r2SCAN+D3 predicts that Zr2Co [I4/mcm, #140] has a lattice constant a of 6.284 Å and a lattice constant c of 5.548 Å. When it is measured, a = 6.36, c = 5.509 Å (polycrystal, powder XRD).

revPBE+D3 predicts that post-perovskite CaPtO3 has a bulk modulus of 157 GPa.

MS2 predicts that HfB2O5 [P21/c, #14] has a lattice constant a of 4.372 Å, a lattice constant b of 6.892 Å, a lattice constant c of 8.945 Å and a cell angle β of 90.74 degrees. Experiment gives HfB2O5 (P21/c) a = 4.384, b = 6.905, c = 8.973 Å (X-ray diffraction, on the paper's own axes).

revTPSS predicts that CrB-type NbB [Cmcm, #63] has a formation energy of -0.88 eV/atom.

DFT (LDA) predicts that TlCl [Pm-3m, #221] has a bulk modulus of 38 GPa. In experiments on it, the bulk modulus is 23.5 GPa.

vdW-DF3-opt2 predicts that CdI2-type GeI2 [P-3m1] has a lattice constant a of 4.228 Å and a lattice constant c of 6.829 Å. In experiments on it, a = 4.245 Å (CdI2 type).

r2SCAN+D3 predicts that GdB6 [Pm-3m] has a lattice constant a of 4.084 Å. Experiment gives it a = 4.106 Å (CaB6 type).

optB88-vdW gives CrVO4-type InVO4 a lattice constant a of 5.794 Å, a lattice constant b of 8.542 Å and a lattice constant c of 6.675 Å. When it is measured, a = 5.758, b = 8.53, c = 6.587 Å (powder X-ray diffraction, on the paper's own axes).